Calculated properties

- Lu4Ca3O9 (R3, #146), neutral V_Lu center (site 4 of 4), 32-atom supercell: HSE06 calculated widest DOS gap near the Fermi level E_F 4.292 eV, calculated E_gap (HOMO-LUMO) 0.190 eV, net spin magnetisation per cell 3 μ_B, largest atomic spin magnetic moment 0.517 μ_B
- TiMoSTe3 (P3m1): r²SCAN50 calculated widest DOS gap near the Fermi level E_F 2.148 eV, calculated E_gap (HOMO-LUMO) 2.148 eV
- wurtzite BP (P63mc): HSE12 calculated widest DOS gap near the Fermi level E_F 1.925 eV, calculated E_gap (HOMO-LUMO) 1.925 eV [lab value: BP (zincblende, F-43m): band gap = 2.1 eV (300 K)]
- VSrSi2O7 (P21/m, #11), Al_V center, on 1 of 4 sublattice sites: CAM-B3LYP calculated widest DOS gap near the Fermi level E_F 4.686 eV, calculated E_gap (HOMO-LUMO) 3.011 eV, net spin magnetisation per cell 2 μ_B, largest atomic spin magnetic moment 0.774 μ_B
- chalcopyrite AlAgSe2: PBEsol calculated widest DOS gap near the Fermi level E_F 1.079 eV, calculated E_gap (HOMO-LUMO) 1.079 eV [lab value: band gap = 2.55 eV]
- TaCoSi (F-43m), Zr substituting for Ta, 1 in 8: HSE06 calculated widest DOS gap near the Fermi level E_F 1.641 eV, calculated E_gap (HOMO-LUMO) 0.000 eV
- orthorhombic TiBaO3, As_Ti center, on 1 of 6 sublattice sites: MS1 calculated widest DOS gap near the Fermi level E_F 1.057 eV, calculated E_gap (HOMO-LUMO) 0.000 eV [lab value: undoped TiBaO3 (tetragonal, P4mm): band gap = 3.3 eV]
- SnCa2O4 (Pbam, #55), Ta_Sn center, on 1 of 4 sublattice sites: HSE06 calculated widest DOS gap near the Fermi level E_F 3.876 eV, calculated E_gap (HOMO-LUMO) 0.000 eV [lab value: undoped SnCa2O4 (Pbam): band gap = 5.05 eV]
- LiCl2 (P-1, #2): mTASK (remark: doubtful) calculated widest DOS gap near the Fermi level E_F 6.412 eV
- CdCsN3O6 (R3, #146): DSH calculated widest DOS gap near the Fermi level E_F 6.973 eV, calculated E_gap (HOMO-LUMO) 6.973 eV
- SnAg2SiTe4 (Fmm2, #42), neutral V_Te center (site 1 of 2), 32-atom supercell: DD-r²SCANH calculated widest DOS gap near the Fermi level E_F 0.906 eV, calculated E_gap (HOMO-LUMO) 0.906 eV
- K2WO3S (P-1), Ta substituting for W, 1 in 4: ωB97X (remark: doubtful) calculated widest DOS gap near the Fermi level E_F 7.504 eV
- Sn3GeSi6 (Cm, #8): HSE06 calculated widest DOS gap near the Fermi level E_F 0.677 eV, calculated E_gap (HOMO-LUMO) 0.677 eV
- Zn3BeS2Se2 (Cmm2, #35), neutral V_Zn center (site 2 of 2), 32-atom supercell: PBEsol+D3(BJ) (remark: doubtful: the moment doesn't fit the electron count, so bands are partly filled on this k-mesh) calculated widest DOS gap near the Fermi level E_F 2.046 eV, calculated E_gap (HOMO-LUMO) 0.000 eV
- GaBaNaF6 (P312, #149), neutral F_i center, 27-atom supercell: RS-DDH (remark: doubtful) calculated widest DOS gap near the Fermi level E_F 7.330 eV
- ZrMgNa2Se4 (P2/m, #10), neutral V_Zr center, 32-atom supercell: HSE06 (remark: doubtful: a hybrid seldom loses a moment, so this one has probably kept a false state from its start) calculated widest DOS gap near the Fermi level E_F 1.747 eV, calculated E_gap (HOMO-LUMO) 0.000 eV, net spin magnetisation per cell 0.002 μ_B, largest atomic spin magnetic moment 0.002 μ_B
- Co3Si7 (Im-3m, #229), Ge_Si center (4-fold site), dopant: Ge, 3.57%: B3LYP+SOC (remark: doubtful: differences from other cells or methods may come from unequal k-meshes, smearings or other settings) calculated widest DOS gap near the Fermi level E_F 0.837 eV, calculated E_gap (HOMO-LUMO) 0.837 eV
- Cu3N (Pm-3m, #221), Cl_N center, on 1 of 8 sublattice sites: LDA calculated widest DOS gap near the Fermi level E_F 0.264 eV, calculated E_gap (HOMO-LUMO) 0.264 eV [lab value: undoped Cu3N (Pm-3m): band gap = 1.75 eV]
- reidite (ZrSiO4) (I41/a): HSE12s calculated widest DOS gap near the Fermi level E_F 6.341 eV, calculated E_gap (HOMO-LUMO) 6.341 eV [lab value: ZrSiO4 (body-centred tetragonal, I41/amd): band gap = 6.5 eV (approximate)]
- tetragonal zircon VBiO4 (I41/amd, #141), Re_Bi center, on 1 of 6 sublattice sites: LDA+U calculated widest DOS gap near the Fermi level E_F 1.526 eV, calculated E_gap (HOMO-LUMO) 0.000 eV
- Ga2In3As2Sb3 (Imm2, #44), neutral V_As center (next to 4 Ga), 30-atom supercell: HSE06 calculated widest DOS gap near the Fermi level E_F 0.510 eV, calculated E_gap (HOMO-LUMO) 0.000 eV
- GeS2 (P42/nmc, #137), Sn_Ge center, on 1 of 8 sublattice sites: HSE06+D3(BJ) calculated widest DOS gap near the Fermi level E_F 2.325 eV, calculated E_gap (HOMO-LUMO) 2.325 eV [lab value: undoped GeS2 (phase not stated): band gap = 3.4 eV]
- PdRb2Cl3I (Amm2, #38), neutral Rb_i center, 28-atom supercell: mTASK calculated widest DOS gap near the Fermi level E_F 4.104 eV, calculated E_gap (HOMO-LUMO) 0.000 eV
- Au3CsS2 (P-3m1, #164), neutral O_i center, 36-atom supercell: HSE06 calculated widest DOS gap near the Fermi level E_F 2.544 eV, calculated E_gap (HOMO-LUMO) 2.544 eV
- MgCd5S6 (R3), neutral F interstitial, 24-atom cell: r2SCAN calculated widest DOS gap near the Fermi level E_F 2.054 eV, calculated E_gap (HOMO-LUMO) 0.000 eV
- ZnNiGeO4 (Cmcm, #63): r2SCAN (remark: not the ground state) calculated widest DOS gap near the Fermi level E_F 1.718 eV, calculated E_gap (HOMO-LUMO) 1.718 eV
- Al4Ga2InN7 (R3m, #160): vdW-DF3-opt1 calculated widest DOS gap near the Fermi level E_F 1.312 eV, calculated E_gap (HOMO-LUMO) 1.312 eV
- FeSeO4 (Pmn21, #31): evGW0@r²SCAN (remark: not the ground state; doubtful) calculated widest DOS gap near the Fermi level E_F 2.042 eV
- In6GaN7 (R-3): HSE06 calculated widest DOS gap near the Fermi level E_F 1.214 eV, calculated E_gap (HOMO-LUMO) 1.214 eV
- SrHfV2O8 (P-3m1): HSE06 calculated widest DOS gap near the Fermi level E_F 4.665 eV, calculated E_gap (HOMO-LUMO) 4.665 eV
- Cu2AgPS4 (Pmn21, #31), Au_P center, on 1 of 4 sublattice sites: optB88-vdW calculated widest DOS gap near the Fermi level E_F 0.986 eV, calculated E_gap (HOMO-LUMO) 0.000 eV
- MoW3Se5Te3 (P1, #1), neutral V_W center (next to 3 Se and 3 Te), 24-atom supercell: HSE06 calculated widest DOS gap near the Fermi level E_F 0.327 eV, calculated E_gap (HOMO-LUMO) 0.327 eV